Simulation summary

TaMo2WS8 [Imm2, #44] by MGGAC → electronic DOS in a window of about ±0.4 eV centered on the Fermi energy 0.221 states/eV per atom
TiPtNiZn [I-4m2, #119], (100) surface plane, d_slab = 7.6 Å by HSE06 (remark: doubtful: it includes the strain energy of another functional's geometry) → surface energy σ 2.16 J m⁻²
α-BaZrP2O8, nitrogen substitutional on oxygen (site 3 of 3), site fraction 1/24 by PBEsol → calculated largest energy gap near the Fermi level 3.295 eV, calculated electronic gap between occupied and empty levels 0.552 eV
WTi2Si2C5 [R3m], neutral Si-on-W antisite, 40-atom cell by BEEF-vdW (remark: doubtful: the average over energy may be far from the value at the Fermi level itself, and can even change the other way) → electronic DOS in a window of about ±0.4 eV centered on the Fermi energy 0.260 states/eV per atom
Cd10S2Te3Se5 [Pm] by PBEsol → enthalpy of formation -0.49 eV atom⁻¹
Ti3Pd4Al [Pmma], neutral Al vacancy, 32-atom cell by r2SCAN+rVV10 → electronic DOS in a window of about ±0.4 eV centered on the Fermi energy 0.787 states/eV per atom, spin polarization near the Fermi level 22.58 %, total magnetization of the cell 8.919 μ_B, maximum spin magnetic moment on a single atom 0.759 μ_B
CrRh2Se4 [P-1], neutral Rh vacancy, 28-atom cell by HSE06 → electronic DOS in a window of about ±0.4 eV centered on the Fermi energy 0.131 states/eV per atom, spin polarization near the Fermi level 3.95 %, total magnetization of the cell 0.942 μ_B, maximum spin magnetic moment on a single atom 3.380 μ_B
Pd3Se2 [R32, #155], (0001) surface plane, d_slab = 5.2 Å by PBEsol+DMFT → calculated energy band gap 0.00 eV
Ga2Te5 (digallium pentatelluride) [Cmc2_1, #36], ultrathin sheet, 2 ML by rVV10 (remark: doubtful) → IP 4.96 eV
AuAgIn [I4mm, #107], (110) surface plane, d_slab = 4.5 Å by HSE06 (remark: doubtful) → electronic DOS in a window of about ±0.2 eV centered on the Fermi energy 0.429 states/eV per atom
CdGa2HfO6 [P-3m1, #164] by LDA (remark: doubtful: it includes the strain energy of another functional's geometry) → enthalpy of formation -2.46 eV atom⁻¹
TaMo5 [P-3m1, #164], (11-20) surface plane, d_slab = 8.9 Å by HSE06 (remark: doubtful: it includes the strain energy of another functional's geometry) → surface energy σ 3.23 J m⁻²
AgIn [P2_1/m, #11], (100) surface plane, d_slab = 13.0 Å by MS-PBEl (remark: doubtful: it includes the strain energy of another functional's geometry) → surface energy σ 0.52 J m⁻²
Ba3Rh2BiO9 [P-3m1], neutral Bi interstitial, 30-atom cell by r2SCAN → total magnetization of the cell 2.992 μ_B, maximum spin magnetic moment on a single atom 0.812 μ_B
RuCuAl6 [P2/m, #10], neutral copper-on-ruthenium antisite, 32-atom simulation cell by PBEsol → electronic DOS in a window of about ±0.4 eV centered on the Fermi energy 0.405 states/eV per atom
NiPtAl2O8 [Pmmm, #47] by PBEsol → enthalpy of formation -1.52 eV atom⁻¹
RuPt5 [P4/mmm], (110) surface, 7.7 Å film by PET-OMAD-S (machine-learned potential) → surface energy σ 2.29 J m⁻²
A15 Mo3Ir, palladium substitutional on molybdenum, site fraction 1/24 by HSE06 (remark: doubtful: the cells may differ in a second way, such as a distortion that only some of them made, so their differences needn't come from the stated change) → substitution energy E_sub -0.40 eV
BiTeCl [P63mc], sheet, 1 layer by HSE06@PBE → calculated minimum direct band gap 2.470 eV [experiment: BiTeCl (P63mc): band gap = 0.77 eV (an absorption edge that doping may raise slightly, at 5 K, by infrared transmission, on thin flakes)]
Ta2NbMo2S10 [Cm, #8], ultrathin sheet, 1L by r2SCAN+D3(BJ) → cleavage energy Ecl 0.47 J m⁻²
RhPt3Al4 [R3] by r2SCAN+SOC → electronic DOS in a window of about ±0.4 eV centered on the Fermi energy 0.395 states/eV per atom
InAl3P4 [Pm, #6], silicon substitutional on aluminum (site 2 of 3), site fraction 1/12 by r2SCAN → a 6.441 Å, lattice parameter b 3.927 Å, lattice parameter c 6.833 Å, average of the 4 shortest interatomic distances from the doping site 2.293 Å, volume change per atom -0.617 %
ZrNi5As [P4/mmm, #123], neutral vacancy on the nickel sublattice (12-fold site), 28-atom simulation cell by r2SCAN → electronic DOS in a window of about ±0.4 eV centered on the Fermi energy 0.450 states/eV per atom
RbH2OF [Pnma, #62], (010) surface plane, d_slab = 4.1 Å by PBEsol (remark: doubtful: the cells may differ in a second way, such as a distortion that only some of them made, so their differences needn't come from the stated change) → height difference between the highest and lowest nuclei in the film 5.614 Å, shortest interatomic contact 0.968 Å
Ga6AlInSe4S4 [Cm] by PBEsol+D3 (remark: doubtful: it includes the strain energy of another functional's geometry) → alloy formation enthalpy from the P3m1 parent compounds Ga3AlSe2S2 and Ga3InSe2S2 -5.338 meV per atom
WRh2Cu [I4/mmm, #139], (100) surface plane, d_slab = 3.9 Å by HSE06 (remark: doubtful: it includes the strain energy of another functional's geometry) → surface energy σ 2.55 J m⁻²
wolframite-type nickel molybdate, cadmium substitutional on nickel, site fraction 1/4 by PBEsol (remark: not the ground state) → total magnetization of the cell 6 μ_B, maximum spin magnetic moment on a single atom 1.503 μ_B
LiPoO2Br [P2_1/m, #11] by r2SCAN → enthalpy of formation -1.41 eV atom⁻¹
Pt6ZnSb [P4/mmm, #123], palladium substitutional on platinum (next to 8 Pt, 2 Sb and 2 Zn), site fraction 1/24 by HSE06 → electronic DOS in a window of about ±0.4 eV centered on the Fermi energy 0.392 states/eV per atom
LaPtGa2Al [Imm2, #44], (100) surface plane, d_slab = 4.3 Å by rev-vdW-DF2 → calculated energy band gap 0.00 eV
LiScIrSb [F-43m, #216] by vdW-DF3-opt2 → electron effective mass 0.51 m0
ULa2O6 [P-3m1], (11-20) surface, 7.8 Å film by HSE06 → electron affinity 2.13 eV